Formula; Symmetry; System; experimental value; Functional; Remark; Result
Fe₇As; I4/mmm; transition: Curie; -; PBE; -; "energy of disordered spins above the order 171 meV per spin; share of their size that disordered spins keep 92 %; change of pressure as the spins disorder -0.4 GPa"
Fe₅Al₈; I4̄3m; -; -; r²SCAN; -; magnetic moment 0.00 μB/atom
CeMn2Ni3; Cmmm; -; -; r²SCAN; -; volume 15.2 Å³/atom
Mn₃Nb₆O₁₁; P3̄m1; -; -; r2SCAN+U; -; calculated least direct gap 0.97 eV
AlP₃O₉; R32; -; AlP3O9 (tetragonal): density = 2.779 g/cm³ (298 K); r2SCAN+rVV10; -; "density 2.19 g/cm³; energy above competing phases 24 meV/atom; cohesive energy 5.65 eV/atom"
AgCuS; Pnma; -; AgCuS (stromeyerite, Cmcm): density = 6.33 g/cm³ (calculated from X-ray cell); r²SCAN; -; "density 7.21 g/cm³; energy above competing phases 83 meV/atom; cohesive energy 3.35 eV/atom; states at Fermi level 0.02 per eV per atom"
LuOI; P4/nmm; -; -; r2SCANh; -; "calculated least direct gap 4.75 eV; calculated band gap with spin-orbit coupling 4.14 eV; density 7.45 g/cm³; energy above competing phases 6 meV/atom"
La₃V₂N₆; I4/mmm; -; -; PBE; -; magnetic moment 0.00 μB/atom
MnSiO3; Pnma; -; MnSiO3 (P-1): volume = 11.60 Å³/atom (diffraction); r2SCAN+U; -; volume 8.6 Å³/atom
Rb₂NiBr₆; Fm3̄m; -; -; r2SCAN+rVV10; -; formation energy -1.13 eV/atom
CsH4IF4; I-4; -; -; PBE; -; formation energy -1.58 eV/atom
V₃Al; I4/m; -; -; r²SCAN; -; formation energy -0.25 eV/atom
MnP; P4/nmm; -; MnP (Pnma): band gap = 0 eV (a metal, no gap); r²SCAN; -; calculated band gap 0.00 eV
As2SeS2; Cc; -; -; r2SCAN+rVV10; -; volume 26.8 Å³/atom
Ca₂LaAl₄B₁₂; P4/mmm; -; -; PBE; -; "shear modulus 62 GPa; Young's modulus 158 GPa"
CsRb2HfF7; P4/mbm; compare: mixture; -; RPBE; -; "volume in RPBE 23.47 Å³ per atom; formation energy in RPBE -3.211 eV per atom"
Co₂O₃; C2/m; -; Co2O3 (hexagonal): density = 5.18 g/cm³; r²SCAN; -; "density 5.72 g/cm³; energy above competing phases 96 meV/atom; cohesive energy 4.82 eV/atom"
Sm₃SnN; Pm3̄m; -; -; the free ion's multiplets; -; free f ion's effective moment at 300 K 1.6 μB
Ta₃Ir₂Be₇; R3̄m; -; -; PBE; -; "density 11.45 g/cm³; energy above competing phases 149 meV/atom; cohesive energy 5.69 eV/atom; states at Fermi level 0.54 per eV per atom"
Cs2MnTe2; Ibam; -; -; r2SCAN+rVV10; -; "largest atomic moment 4.33 μB; magnetisation 0.00 T; lead of parallel spins over the best other order -95 meV per magnetic atom"
AgAu3Se2; R-3m; -; -; HSE06; -; calculated band gap 3.46 eV
LaPdBi₂; P4/nmm; -; -; r2SCAN+rVV10; -; volume 27.1 Å³/atom
K₂Al₂As₂O₇; R3̄m; -; -; r2SCAN+rVV10; -; "density 3.07 g/cm³; energy above competing phases 28 meV/atom; cohesive energy 5.06 eV/atom"
Rb₂NaGaAs₂; Pmma; -; -; rev-vdW-DF2; -; formation energy -0.42 eV/atom
LiAgIn₂Te₄; P4̄2c; -; -; r²SCAN; -; magnetic moment 0.00 μB/atom
CsMnF4; P4/n; -; ordered moment = 4 μB (for Mn, 2.2 K, neutron powder diffraction); r2SCAN+U; the magnetic order is undecided; "largest atomic moment 3.29 μB; magnetisation 0.46 T; lead of parallel spins over the best other order 0.0 meV per magnetic atom"
Ni₂B₇P₁₁; Imm2; -; -; PBE; -; formation energy -0.39 eV/atom
Gd2Rh3Si5; Ibam; -; -; r²SCAN; -; volume 16.5 Å³/atom
HAsO3; Cm; -; -; r²SCAN; -; magnetic moment 0.00 μB/atom
Li₂Ba₂Ir₂O₉; C2; -; -; r²SCAN; -; formation energy -1.70 eV/atom
Ba₂EuO₃; Cmcm; -; -; PBEsol; -; energy to lift an f electron into the empty bands, in the Hubbard-I limit 1.1 eV
BiCl₃; P2₁/c; -; BiCl3 (Pna21): density = 4.75 g/cm³ (given as specific gravity); r2SCAN+D4; -; "density 5.00 g/cm³; energy above competing phases -263 meV/atom"